formula & space group & theory & cell volume per atom [Å^3/atom] & measured \\
\hline
BaO3 & No. 41 & r2SCAN+D3(BJ) & 17 & - \\
YMn2Ga4 & I4/mmm & r2SCAN+rVV10 & 16 & - \\
AgCu2Al & No. 59 & DFT-r2SCAN & 14 & - \\
RhPd2Cu5 & No. 139 & PET-MAD-S 1.6 (machine-learned potential) & 13 & - \\
sodium iron trifluoride (NaFeF3) & No. 62 & MACE-MPA-0 (machine-learned potential) & 13 & NaFeF3 (Cmcm): volume = 11.95 Å³/atom (300 K, diffraction) \\
AgIn2Te3I & No. 8 & DFT-PBEsol & 36 & - \\
Mg4SnTeSe4 & No. 8 & DFT-HSE06 & 29 & - \\
PbAlO3 & No. 221 & MACE-MPA-0 (machine-learned potential) & 11 & - \\
FeCo2Ga & No. 225 & DFT-r2SCAN & 11 & volume = 11.80 Å³/atom (diffraction) \\
V4GeSiN2 & No. 187 & PET-OMat-S (machine-learned potential) & 12 & - \\
ScPt3Ga3 & R-3 & DFT-PBEsol & 16 & - \\
IrPt2AgO6 & No. 146 & SevenNet-0 (machine-learned potential) & 12 & - \\